Simulation summary

At the MACE-MPA-0 (machine-learned potential) level, Cu₂Au₃ [P3̄m1, No. 164] (uniaxial strain ∥ [112̄0]: +3.6%, transverse dimensions constant) shows an energy relative to the unstrained structure of 8.277 meV/atom and a tension-positive uniaxial stress of 4.132 GPa. At the r²SCAN-L level, MgCu₃ [Pm3̄m, No. 221] (in the unit cell of Cu₃Ag) shows a density of states within about 0.2 eV of the Fermi energy of 0.313 states/eV per atom. At the DFT-r2SCAN level, cotunnite HfO₂ (-1% strain applied along the [010] axis) shows a photon energy at which the absorption coefficient reaches 10 μm⁻¹ of 5.723 eV, a reflectance at 589 nm of 15.81 %, a real part of the complex refractive index at 589 nm of 2.320, an Im(ñ) at 589 nm of 0.000, a real part of the complex refractive index at 193 nm of 3.243 and an Im(ñ) at 193 nm of 0.509. Experimentally, unstrained HfO2 (phase not stated) has a refractive index of 1.95 (infrared). According to WC, RuBa₂LiO₆ [Fm3̄m, No. 225] has a computed band gap of 0.00 eV. According to mBEEF, Hf4Si2GeZn [P-6m2] has a mean atomic volume of 19.2 Å³/atom. At the DFT-r2SCAN level, Hg₂GeSiP₄ [I4̄, No. 82] shows a m_e* of 0.09 mₑ. At the GLLB-SC level, orthorhombic tridymite (SiO₂) [C222₁, No. 20] (shear strain of +1.8% between the [001] and [100] directions) shows a m_e* of 0.60 mₑ. In the lab, SiO2 (amorphous) shows an electron mass of 0.5 m_e (film, tunnelling effective mass, thermally grown thin oxide, Fowler-Nordheim tunnelling). At the PET-OMat-S (machine-learned potential) level, RuV₇ [I4/mmm, No. 139] (-1.5% strain applied along the [001] axis) shows an energy relative to the unstrained structure of 2.156 meV/atom and a tension-positive uniaxial stress of -3.443 GPa. At the SevenNet-0 (machine-learned potential) level, CoZn₂Nb [P4/mmm, No. 123] shows an enthalpy of formation of -0.05 eV per atom. According to HSE12, Ce2Ir3PdSi4 [P-4m2] (at 10 GPa) has a net magnetization of 0.19 μB per atom. According to vdW-DF-cx, Cl [Cmce, No. 64] (at 6 GPa) has a mean atomic volume of 19.7 Å³/atom. In the lab, Cl (Cmce) at ambient pressure shows a volume of 27.89 Å³/atom (55 K, diffraction). At the rev-vdW-DF2 level, ZrHf₄Se₈Te₂ [P3m1, No. 156] (at 6 GPa) shows a density of states within about 0.4 eV of the Fermi energy of 0.223 states/eV per atom. According to DFT-r2SCAN, CsAgAu2Se2 [C2/c] has a mean atomic volume of 32.0 Å³/atom. According to B3PW91, Ca₄H₆BrCl [C2/m, No. 12] (-1.5% strain applied along the [010] axis) has a computed band gap of 3.02 eV. At the HISS level, Co₃V [P6₃/mmc, No. 194] (ε_biax = -3% in the (101̄0) plane) shows a density of states within about 0.4 eV of the Fermi energy of 0.275 states/eV per atom. According to PET-OMat-S (machine-learned potential), MnZn2 [P4/mmm] (remark: not the ground state; without LO-TO splitting) has a top zone-centre optical mode of 262 cm⁻¹.